SnSi$_5$Ge$_6$ (P3m1, #156), neutral germanium vacancy (site 2 of 6), 48-atom supercell, referenced to the pure elements by DFT (PBEsol) (remark: doubtful: a label or description may not fit the structure that was computed) -> formation energy 0.74 eV
W$_2$Mo$_2$S$_7$Se (Pm, #6), atomically thin sheet, layer number N = 1 by DFT (r2SCAN) -> calculated minimum direct band gap 1.854 eV
Sb$_2$SeTe$_2$ (Pm, #6), atomically thin sheet, thickness of 2 layers by HSE06@PBE -> calculated VBM–CBM gap 0.60 eV; vs observed: bulk Sb2SeTe2 (alloy, R-3m): band gap = 0.38 eV (4.2 K, infrared transmission)
ZrTiO4 (P21212), (010) surface, 5.1 Å film by DFT (PBE) -> IP 6.69 eV
In2Al4PAs5 (P3m1), Be substituting for Al (next to 2 Al, 3 As and 3 P), 1 in 12 by DFT (PBEsol) -> D(E) averaged from about 0.4 eV below to about 0.4 eV above E$_F$ 0.338 states/eV per atom
B$_{12}$Ge$_2$C (Cm, #8) by MACE-MPA-0 (machine-learned potential) -> formation energy 0.14 eV atom⁻¹
Cd$_3$Zn$_2$S$_3$Se$_2$ (R3m, #160), (11$\bar{2}$0) facet, d$_{slab}$ = 4.0 Å by DFT (PBEsol) -> IP 5.92 eV
PtZnGa$_2$Al$_2$ (R3m, #160), (010) facet, d$_{slab}$ = 8.4 Å by DFT (PBEsol) -> surface energy 1.17 J m⁻²
GaAlO$_3$ (P1, #1) by r2SCAN+D4 -> calculated largest gap near E$_F$ 3.684 eV, calculated HOMO-LUMO gap 3.684 eV; vs observed: GaAlO3 (alloy, R-3c): band gap = 6.45 eV (film, XPS energy-loss onset)
sodium bismuth sulfide (R$\bar{3}$m, #166), (11$\bar{2}$0) facet, d$_{slab}$ = 8.1 Å by optB88-vdW -> surface energy 0.63 J m⁻²
MgCd$_2$ZnTe$_2$S$_2$ (P1, #1) by PW91 -> calculated VBM–CBM gap 1.28 eV
ScTlS$_2$ (P6$_3$/mmc, #194), (11$\bar{2}$0) facet, d$_{slab}$ = 9.5 Å by DFT (LDA) (remark: doubtful: it includes the strain energy of another functional's geometry) -> surface energy 0.76 J m⁻²
α-Sn (Fd-3m), neutral Cu interstitial, 32-atom cell by PBE+D3(BJ) -> D(E) averaged from about 0.4 eV below to about 0.4 eV above E$_F$ 0.149 states/eV per atom
CrB-type calcium monosilicide (Cmcm, #63), (001) facet, d$_{slab}$ = 3.9 Å by DFT (PBE) -> average nearest-neighbor distance 2.675 Å, extent of the slab's atomic coordinates along the surface normal 2.081 Å, shortest nearest-neighbor distance 2.327 Å
InGaSb$_2$ (P3m1, #156), (11$\bar{2}$0) facet, d$_{slab}$ = 4.5 Å by DFT (r2SCAN) -> conduction band minimum below the vacuum level 3.75 eV
BiVC$_2$ (P3m1, #156) by PBE+D3(BJ) -> calculated VBM–CBM gap 0.00 eV